GaAl2P3 (P3m1) by GW (G0W0@PBE) → calculated electronic band gap 2.2 eV
cubic perovskite barium titanium oxide by GW (G0W0@PBE) → calculated electronic band gap 3.0 eV; vs lab value: band gap = 3.41 eV (thermal gap from high-temperature equilibrium conductivity (above 600 C), conductivity minimum vs PO2)
ordered Cs0.5Rb0.5F (P4/mmm, #123) by GW (G0W0@PBE) → calculated electronic band gap 8.3 eV
SnPbSi2O8 (Pmmm) by revPBE → calculated electronic band gap 0.0 eV
GaAlAs2 (P3m1), +1.5% biaxial strain in the (0001) plane, other dimensions held by PBE → calculated electronic band gap 0.7 eV
ordered Hg0.5Zn0.5Se (R3m, #160), +1% isotropic strain within the (0001) plane by PBEsol → calculated electronic band gap 0.0 eV
BiScS3 (bismuth scandium sulfide), 2D sheet by LDA → calculated electronic band gap 2.0 eV
iridium ditelluride (P-3m1, #164), +1.5% isotropic strain within the (11-20) plane by rev-vdW-DF2 → calculated electronic band gap 0.0 eV; vs lab value: unstrained IrTe2 (C2/m): band gap = 0 eV (a metal, no gap)
CaFe2S4 (calcium iron sulfide) (I41/amd, #141), 9 GPa by PBEsol → calculated electronic band gap 0.0 eV
CsCl-type caesium bromide by LDA → calculated electronic band gap 4.8 eV; vs lab value: band gap = 7.3 eV
AuCuHg2Si2 (gold copper mercury silicide) (F222, #22) by vdW-DF → calculated electronic band gap 0.0 eV
TiSiO4 (F-43m), +1.5% biaxial strain in the (001) plane by HSE03 → calculated electronic band gap 5.3 eV
Hf2N2O (P-3m1, #164) by HSE06 → calculated electronic band gap 2.8 eV
TaTiPd2Si4 (tantalum titanium palladium silicide) (Pm, #6) by r2SCAN → calculated electronic band gap 0.0 eV
niobium mononitride (I41md, #109) by HSE06 → calculated electronic band gap 0.8 eV; vs lab value: NbN (δ, cubic, Fm-3m): band gap = 0 eV (a metal, no gap)
intermetallic PdAu (R-3m, #166) by PBE → calculated electronic band gap 0.0 eV
GaB3N3P (P3m1) by GW (G0W0@PBE) → calculated electronic band gap 1.3 eV
Li2PbHfSe4 (Pmm2), at 2 GPa by PBE → calculated electronic band gap 0.3 eV
ScPb2NbO6 (scandium lead niobium oxide) (Pmm2, #25), uniaxial strain ∥ [010]: +1.6% by PBE → calculated electronic band gap 2.4 eV; vs lab value: unstrained ScPb2NbO6 (alloy, Pm-3m): band gap = 3.2 eV (optical absorption edge)
EuSnO2Cl2 (P4mm) by r2SCAN → calculated electronic band gap 0.0 eV
Ge2Si3Sn (Imm2, #44) by PBE0 → calculated electronic band gap 1.6 eV
AsSb3SeTe5 (Cm, #8) by LDA (remark: doubtful: the gap is so narrow that the bands may be crossed or inverted) → calculated electronic band gap 0.0 eV
Ge3SiO8 (R-3), +1.2% biaxial strain in the (0001) plane by PBEsol → calculated electronic band gap 1.5 eV
AsO6PbSb (P312, #149), +2% biaxial strain in (0001), no Poisson relaxation by LDA → calculated electronic band gap 1.6 eV